Computed values

Task: estimate the rev-vdW-DF2 result for B6N5As in R32.
Answer: ρ_calc 2.830 g cm⁻³, average nearest-neighbor distance 1.515 Å, unit-cell parameter a 4.627 Å, lattice constant c 19.93 Å and mean distance between the arsenic site and the 3 closest atoms 1.823 Å

Q: What does DFT-PBEsol give for BaSrTi2O6 in P4mm (+3% biaxial strain in the (001) plane)?
A: The m_e* is 0.59 m_0.

Task: estimate the DFT-PBE result for 2H-copper indium oxide.
Answer: mean atomic volume 14 A^3/atom
When CuInO2 (R-3m) is measured, the volume is 13.60 Å³/atom (diffraction).

Task: estimate the MACE-MPA-0 (machine-learned potential) result for RuPdSi4 in R-3m (-0.5% biaxial strain in the (0001) plane) (remark: doubtful: it relaxed to a cell whose proportions differ from the given one's by over 8%).
Answer: mean atomic volume 16 A^3/atom